{"formula": "TlBa6I5", "sg": "C2/m", "xc": "r²SCAN+rVV10", "volume [Å³ per atom]": 43.3}
{"formula": "NaCuAl2Se4", "sg": "I-42m", "xc": "r²SCAN shifted to the HSE06 gap", "refractive index at long wavelengths": 2.29, "electronic permittivity": 5.27, "refractive index at 589 nm": 2.45, "birefringence at long wavelengths": 0.062, "birefringence at 589 nm": 0.058, "onset of direct absorption at 1 per μm [eV]": 2.31}
{"formula": "V2Te2O9", "sg": "P21/c", "xc": "HSE06", "calculated least direct gap [eV]": 3.28, "calculated band gap with spin-orbit coupling [eV]": 3.22, "calculated least direct gap with spin-orbit coupling [eV]": 3.27, "experimental value": "V2Te2O9 (Fdd2): optical gap = 2.0 eV (roughly, from the cutoff near 620 nm, at an unstated temperature, by optical transmission, on a single crystal)"}
{"formula": "Ba6Y2PtRu3O18", "sg": "P3m1", "xc": "r²SCAN", "distance to the next valence band of its spin [eV]": 0.03}
{"formula": "BaCa2Au6", "sg": "Immm", "xc": "r²SCAN", "states at the Fermi level [per eV per atom]": 0.25}
{"formula": "NaAg2Cl5", "sg": "Cmcm", "xc": "r²SCAN+rVV10", "electron mass (along c) [m_e]": 0.48, "electron mass (along b) [m_e]": 4.1}
{"formula": "Ra2VF6", "sg": "P21/c", "xc": "r²SCAN+U", "net magnetic moment [μB per atom]": 0.33}
{"formula": "Sn4AsTe3", "sg": "P4/mmm", "xc": "r²SCAN+rVV10", "mean Bader charge (Sn) [e]": 0.68, "mean Bader charge (As) [e]": -0.80, "mean Bader charge (Te) [e]": -0.64}
{"formula": "BiMn2PtO8", "sg": "Cmmm", "xc": "r²SCAN+U", "plasma frequency [eV]": 2.02, "rms Fermi velocity [×10⁵ m/s]": 4.34, "resistivity times mean free path [×10⁻¹⁶ Ω m²]": 54.6, "lowest plasma frequency [eV]": 1.52, "highest plasma frequency [eV]": 2.30, "resistivity times mean free path along best axis [×10⁻¹⁶ Ω m²]": 39.7}
{"formula": "Rb2CoTiS4", "sg": "Fddd", "xc": "r²SCAN+rVV10 shifted to the HSE06 gap", "refractive index at 589 nm (along a)": 2.44, "refractive index at 589 nm (along b)": 2.06, "refractive index at 589 nm (along c)": 2.02}
{"formula": "K3CeNp3S8", "sg": "R-3m", "xc": "r²SCAN+rVV10", "volume [Å³ per atom]": 28.4}
{"formula": "Pd8Zn2Se", "sg": "Immm", "xc": "r²SCAN", "mean Bader charge (Pd) [e]": -0.13, "mean Bader charge (Zn) [e]": 0.54, "mean Bader charge (Se) [e]": -0.07}
{"formula": "C8H14O12Zn", "sg": "P-1", "xc": "r²SCAN+rVV10", "bulk modulus [GPa]": 28}
{"formula": "RbH2PO3Se", "sg": "Cm", "xc": "r²SCAN shifted to the HSE06 gap", "refractive index at 589 nm (at 33° from a)": 1.68, "refractive index at 589 nm (along b)": 1.69, "refractive index at 589 nm (at 16° from c)": 1.85}
{"formula": "NbRh3Ga2", "sg": "P4/mmm", "xc": "r²SCAN", "volume [Å³ per atom]": 14.2}
{"formula": "AgCuCl6", "sg": "P-1", "xc": "r²SCAN+rVV10", "electron density of states mass [m_e]": 9.1, "effective density of conduction states at 300 K [per cm³]": 6.9e+20, "distance to the next conduction band of its spin [eV]": 0.40, "hole mass [m_e]": 3.1, "hole density of states mass [m_e]": 7.9, "effective density of valence states at 300 K [per cm³]": 5.6e+20}
{"formula": "MgCoIrGa", "sg": "F-43m", "xc": "r²SCAN", "interband ε2 (0.5 eV)": 26, "interband ε2 (0.75 eV)": 27, "interband ε2 (1 eV)": 25, "interband ε2 (1.25 eV)": 34, "interband ε2 (1.5 eV)": 40, "interband ε2 (2 eV)": 22}
{"formula": "Mg2IrIn", "sg": "P4/mmm", "xc": "r²SCAN", "interband ε2 (3 eV)": 12, "interband ε2 (5 eV)": 5.0}
{"formula": "Ca2SnBi", "sg": "P4/mmm", "xc": "r²SCAN+rVV10", "states at the Fermi level [per eV per atom]": 0.37}
{"formula": "Sr2NiP2", "sg": "C2/m", "xc": "r²SCAN", "remark": "metallic, and in good metals electrons carry most of the heat", "bulk over shear modulus": 1.57, "longitudinal sound speed [km/s]": 5.23, "transverse sound speed [km/s]": 3.07, "mean sound speed [km/s]": 3.40, "Debye temperature [K]": 359, "minimum lattice thermal conductivity [W/(m K)]": 0.80}
{"formula": "Eu(SCN)2", "sg": "C2/c", "xc": "r²SCAN", "mean electron effective mass [electron masses]": 2.00}
{"formula": "CsRu(AsO4)2", "sg": "P-3", "xc": "r²SCAN", "net magnetic moment [μB per atom]": 0.00}
{"formula": "NaBa3Si23", "sg": "Pm-3n", "xc": "r²SCAN", "formation energy [eV per atom]": -0.12}
{"formula": "Pt3B2", "sg": "R-3c", "xc": "r²SCAN", "mean Bader basin volume (Pt) [Å³]": 16.4, "mean Bader basin volume (B) [Å³]": 6.2}